Calculated properties

Ge
functional: a calculation of effective masses (r2SCAN on HSE06's structure, without spin-orbit coupling)
distance from the electrons' edge to the other spin's: 0.00 eV
electrons' distance to the next band at their edge: 2.40 eV
holes' least distance to the next band, among the states near their edge: 0.00 eV
hole mass in the lightest direction: 0.22 mₑ
hole mass in the heaviest direction: 0.22 mₑ
distance from the holes' edge to the other spin's: 0.00 eV
expt.: hole mass = 0.3 m_e (diamond, 300 K)

GaTe in R-3m
functional: a calculation of effective masses (r2SCAN on HSE06+D3's structure, without spin-orbit coupling)
distance from the electrons' edge to the other spin's: 0.00 eV
electrons' distance to the next band at their edge: 1.58 eV
holes' least distance to the next band, among the states near their edge: 1.25 eV
hole mass in the lightest direction: 0.10 mₑ
hole mass in the heaviest direction: 0.66 mₑ
distance from the holes' edge to the other spin's: 0.00 eV
expt.: GaTe (C2/m): hole mass = 0.6 m_e (single crystal, density-of-states mass from a fit to Hall data)

zircon-type ScAsO4 in I4_1/amd
functional: a calculation of effective masses (r2SCAN on HSE06's structure, without spin-orbit coupling)
distance from the electrons' edge to the other spin's: 0.00 eV
electrons' distance to the next band at their edge: 0.88 eV
holes' least distance to the next band, among the states near their edge: 0.08 eV
hole mass in the lightest direction: 2.11 mₑ
hole mass in the heaviest direction: 6.25 mₑ
distance from the holes' edge to the other spin's: 0.00 eV

ordered Ga0.5Al0.5Cl2 in P2_1/c
functional: a calculation of effective masses (r2SCAN on HSE06's structure, without spin-orbit coupling)
distance from the electrons' edge to the other spin's: 0.00 eV
electrons' distance to the next band at their edge: 0.04 eV
holes' least distance to the next band, among the states near their edge: 0.00 eV
hole mass in the lightest direction: 9.98 mₑ
hole mass in the heaviest direction: 12.71 mₑ
distance from the holes' edge to the other spin's: 0.00 eV

TiSn3O8 in Immm
functional: a calculation of effective masses (r2SCAN on HSE06's structure, without spin-orbit coupling)
distance from the electrons' edge to the other spin's: 0.00 eV
electrons' distance to the next band at their edge: 1.21 eV
holes' least distance to the next band, among the states near their edge: 0.54 eV
hole mass in the lightest direction: 1.50 mₑ
hole mass in the heaviest direction: 2.04 mₑ
distance from the holes' edge to the other spin's: 0.00 eV

corundum-type Mg4Ta2O9
functional: a calculation of effective masses (r2SCAN on HSE06's structure, without spin-orbit coupling)
distance from the electrons' edge to the other spin's: 0.00 eV
electrons' distance to the next band at their edge: 0.64 eV
holes' least distance to the next band, among the states near their edge: 0.00 eV
hole mass in the lightest direction: 2.71 mₑ
hole mass in the heaviest direction: 6.66 mₑ
distance from the holes' edge to the other spin's: 0.00 eV

GaBr2 in Pnna
functional: a calculation of effective masses (r2SCAN on HSE06's structure, without spin-orbit coupling)
distance from the electrons' edge to the other spin's: 0.00 eV
electrons' distance to the next band at their edge: 0.07 eV
holes' least distance to the next band, among the states near their edge: 0.00 eV
hole mass in the lightest direction: 8.79 mₑ
hole mass in the heaviest direction: 11.52 mₑ
distance from the holes' edge to the other spin's: 0.00 eV

defect chalcopyrite ZnGa2S4 in I-4
functional: a calculation of effective masses (r2SCAN on HSE06's structure, without spin-orbit coupling)
distance from the electrons' edge to the other spin's: 0.00 eV
electrons' distance to the next band at their edge: 0.84 eV
holes' least distance to the next band, among the states near their edge: 0.00 eV
hole mass in the lightest direction: 1.05 mₑ
hole mass in the heaviest direction: 1.09 mₑ
distance from the holes' edge to the other spin's: 0.00 eV

Ca3MoO6 in R-3
functional: a calculation of effective masses (r2SCAN on HSE06's structure, without spin-orbit coupling)
distance from the electrons' edge to the other spin's: 0.00 eV
electrons' distance to the next band at their edge: 0.19 eV
holes' least distance to the next band, among the states near their edge: 0.01 eV
hole mass in the lightest direction: 4.91 mₑ
hole mass in the heaviest direction: 6.91 mₑ
distance from the holes' edge to the other spin's: 0.00 eV